Simulation summary

N$_2$OTi$_2$ (No. 36), (010) slab, film thickness 9.1 Å
functional: PBE
valence band maximum below the vacuum level: 4.7 eV

Cd$_2$S$_4$SeZn$_3$ (No. 160), (11-20) slab, film thickness 4.0 Å
functional: LDA
valence band maximum below the vacuum level: 6.1 eV

Al$_2$GaP$_3$ (No. 44), (010) slab, film thickness 17.4 Å
functional: HSE06@PBE
valence band maximum below the vacuum level: 6.0 eV

GeS$_2$Se$_4$Sn$_2$, neutral S vacancy defect (next to 2 Ge and 1 Sn) in a sheet, 27 atoms per supercell
functional: HSE06
remark: doubtful
valence band maximum below the vacuum level: 5.7 eV

wurtzite CdTe (P63mc), (10-10) surface, 11.8 Å film
functional: LDA
valence band maximum below the vacuum level: 5.4 eV
experiment: CdTe (F-43m): ionisation energy 5.7 eV

BiSSbTe$_2$ (No. 160), 2D sheet, 2L
functional: PBE+D3
remark: doubtful
valence band maximum below the vacuum level: 5.8 eV

Ge4Te3Se, sheet
functional: PW91
valence band maximum below the vacuum level: 4.3 eV

GaIn$_5$Se$_6$, 2D sheet
functional: PBE
remark: doubtful
valence band maximum below the vacuum level: 5.9 eV

antifluorite dicalcium silicide, (111) slab, film thickness 8.3 Å
functional: r²SCAN+D3(BJ)
valence band maximum below the vacuum level: 2.9 eV

β-GaInO$_3$, (001) slab, film thickness 11.8 Å
functional: PBEsol
valence band maximum below the vacuum level: 6.6 eV

GaBi (gallium bismide), (110)-oriented film, about 9 Å thick, with antimony in place of the outermost bismuth
functional: PBE
valence band maximum below the vacuum level: 4.2 eV

LiSbSe$_2$ (No. 8), (010) slab, film thickness 11.4 Å
functional: PBE
valence band maximum below the vacuum level: 5.0 eV

TiO2(B) (C2/m), (100) surface, 11.7 Å film
functional: LAK
valence band maximum below the vacuum level: 7.9 eV
experiment: TiO2 (anatase, I41/amd): ionisation energy 7.3 eV (valence band maximum relative to vacuum)

Al3PAs2 (Cc), (010) surface, 11.9 Å film
functional: revPBE
valence band maximum below the vacuum level: 5.4 eV

wurtzite indium(III) arsenide, (10-10) slab, film thickness 14.9 Å
functional: PBEsol
valence band maximum below the vacuum level: 4.9 eV
experiment: InAs (F-43m): ionisation energy 5.31 eV (photothreshold)

LuN (lutetium mononitride) (No. 225), (001) slab, film thickness 7.1 Å
functional: PBE+rVV10L
valence band maximum below the vacuum level: 3.4 eV

SnO (stannous oxide) (No. 31), 2D sheet, 1-layer-thick film
functional: optB86b-vdW
valence band maximum below the vacuum level: 5.6 eV
experiment: SnO (P4/nmm): ionisation energy 4.65 eV (film, p-type, measured in air, photoelectron spectroscopy in air)

geikielite (MgTiO3) (R-3), (11-20) surface, 7.6 Å film
functional: LDA+U
valence band maximum below the vacuum level: 7.0 eV

AlILiP (No. 160), (11-20) slab, film thickness 6.3 Å
functional: r²SCAN+D3(BJ)
remark: doubtful: the cells may differ in a second way, such as a distortion that only some of them made, so their differences needn't come from the stated change
valence band maximum below the vacuum level: 5.0 eV

tetragonal silicon(IV) sulfide (No. 122), (110) slab, film thickness 5.7 Å
functional: PBE+D3(BJ)
valence band maximum below the vacuum level: 6.6 eV

wurtzite magnesia, (11-20) slab, film thickness 9.9 Å
functional: r2SCAN
valence band maximum below the vacuum level: 5.9 eV
experiment: MgO (Fm-3m): ionisation energy 6.7 eV (MIES)

CdSb (cadmium monoantimonide) (No. 61), (001) slab, film thickness 8.7 Å
functional: r2SCAN
valence band maximum below the vacuum level: 4.7 eV

alpha-germanium monoselenide, 2D sheet, 5L
functional: PBE
valence band maximum below the vacuum level: 4.5 eV
experiment: GeSe (orthorhombic (GeS-type, Pnma)): ionisation energy 5.47 eV (photoemission)

ZrMoTeO8 (P3m1), sheet, 2 layers
functional: HSE06@PBE
remark: doubtful
valence band maximum below the vacuum level: 10.4 eV

Sc2TiSiO7 (Cm), (010) surface, 4.3 Å film
functional: PBE
valence band maximum below the vacuum level: 5.3 eV

InTe (P63/mmc), sheet, 2 layers
functional: PBE+D3(BJ)
valence band maximum below the vacuum level: 5.1 eV

GaInSeTe (No. 156), 2D sheet, 4L
functional: r²SCAN+D3(BJ)
remark: doubtful
valence band maximum below the vacuum level: 4.7 eV

distorted antiperovskite AsCa$_3$N, (001) slab, film thickness 13.3 Å
functional: PBEsol
valence band maximum below the vacuum level: 2.0 eV

rutile magnesium difluoride, (001) slab, film thickness 7.5 Å
functional: LDA
valence band maximum below the vacuum level: 8.0 eV

InGaAlSb3 (Imm2), (100) surface, 8.9 Å film
functional: HSE06
valence band maximum below the vacuum level: 5.0 eV

wurtzite gallium(III) phosphide, (11-20) slab, film thickness 3.8 Å
functional: HSE06@PBE
valence band maximum below the vacuum level: 6.3 eV
experiment: GaP (F-43m): ionisation energy 6.05 eV

Mg$_2$SSe (No. 160), (11-20) slab, film thickness 10.3 Å
functional: PBE
valence band maximum below the vacuum level: 6.1 eV